Calculated properties

intermetallic Pd₅AuIn₄ (P4/mmm), neutral V_Au, 40-atom host supercell, chemical potentials taken from the elemental phases | N12 (remark: doubtful: it includes the strain energy of another functional's geometry) | energy of formation: 1.32 eV
intermetallic Pd₃Cu₁₃ (Amm2), neutral Bᵢ, calculated in a cell of 32 atoms | r2SCAN | maximum host-atom displacement: 0.158 Å
intermetallic SrAgBi (Pnma) | MACE-MPA-0 (machine-learned potential) | cell volume per atom: 30.0 A^3/atom [experiment: SrAgBi (P63/mmc): volume 29.10 Å³/atom (diffraction)]
tetragonal perovskite TiSnO₃ (P4mm) | LDA (remark: doubtful: it includes the strain energy of another functional's geometry) | E_f: -2.56 eV/atom
Pd₈GaTe₂ (palladium gallium telluride) (P1̄) | PBEsol | lattice parameter a: 4.251 Å | b-axis length: 6.618 Å | lattice parameter c: 7.309 Å
intermetallic AgInGa₂ (P4/mmm), neutral Ga_Ag, 32-atom host supercell, chemical potentials taken from the elemental phases | LDA (remark: doubtful: it includes the strain energy of another functional's geometry) | energy of formation: 0.05 eV
scheelite-type lutetium orthovanadate, (101) face, 9.0 Å thick film | WC | calculated band-gap energy: 3.09 eV [experiment: bulk LuVO4 (I41/amd): band gap 3.79 eV (normal-incidence reflectance maximum)]
ordered Ta₀.₅Nb₀.₅MoCo₅Al (Imm2) | LDA (remark: doubtful: it includes the strain energy of another functional's geometry) | E_mix (ref. TaMoCo₅Al and NbMoCo₅Al, both Amm2): 0.016 meV atom⁻¹
ZrNiGe (zirconium nickel germanide) (Pnma), (100) face, 13.0 Å thick film | r2SCAN | DOS within ~0.2 eV of EF: 0.463 states/eV per atom
NiTa2O6 (P42/mnm), (100) surface, 7.1 Å film | PBEsol | specific surface energy: 1.26 J/m2
Fe₇InN₂ (iron indium nitride) (Fm3̄m) | LAK | cell volume per atom: 12.3 A^3/atom
β-uranium disilicide (P6/mmm), (112̄0) face, 4.0 Å thick film | HSE06 (remark: doubtful: the cells may be in different spin or electronic states, so their differences needn't come from the stated change) | DOS within ~0.2 eV of EF: 0.178 states/eV per atom | spin polarisation in the vicinity of the Fermi level: 43.52 % | largest local magnetic moment (spin contribution): 1.887 μB